Task: estimate the vdW-DF-cx result for Ti$_2$PbBaO$_6$ in Amm2.
Answer: calculated widest band gap in the vicinity of the Fermi level 2.256 eV and calculated occupied-unoccupied gap 2.256 eV

Q: What does HSE06 give for Al$_6$GaP$_4$As$_3$ in R3m?
A: The calculated widest band gap in the vicinity of the Fermi level is 2.035 eV and the calculated occupied-unoccupied gap is 2.035 eV.

Task: estimate the M05 result for Sc substituting for Mo ($\mathrm{Sc_{Mo}}$) in wolframite-type magnesium molybdate (substituted fraction x = 1/4).
Answer: calculated widest band gap in the vicinity of the Fermi level 3.250 eV, calculated occupied-unoccupied gap 3.250 eV, net magnetic moment of the simulation cell (spin only) 3 μB and max. atomic spin moment m$_s$ 0.820 μB
When MgMoO4 (C2/m) is measured, the optical gap is 4.97 eV (the energy at which the edge's Urbach tails converge, from 100 to 500 K, by optical absorption, on a single crystal).

Task: estimate the HISS result for Te substituting for I ($\mathrm{Te_{I}}$) in ZnBeI$_4$ in C2 (substituted fraction x = 1/24) (remark: doubtful).
Answer: calculated widest band gap in the vicinity of the Fermi level 2.190 eV

Q: What does HSE06 give for O substituting for N ($\mathrm{O_{N}}$) (site 1 of 4) in ordered Sn$_{1.5}$GeSi$_{0.5}$N$_4$ in R3m (substituted fraction x = 1/32)?
A: The calculated widest band gap in the vicinity of the Fermi level is 1.776 eV and the calculated occupied-unoccupied gap is 0.000 eV.

Q: What does HSE06 give for AgRbSiF$_6$ in P312?
A: The calculated widest band gap in the vicinity of the Fermi level is 5.372 eV and the calculated occupied-unoccupied gap is 5.372 eV.

Q: What does HSE06 give for SrZnOTe in P63mc?
A: The calculated widest band gap in the vicinity of the Fermi level is 2.904 eV and the calculated occupied-unoccupied gap is 2.904 eV.

Task: estimate the r2SCAN+D3(BJ)-ATM result for magnesium aluminate in Cmcm.
Answer: calculated widest band gap in the vicinity of the Fermi level 6.214 eV and calculated occupied-unoccupied gap 6.214 eV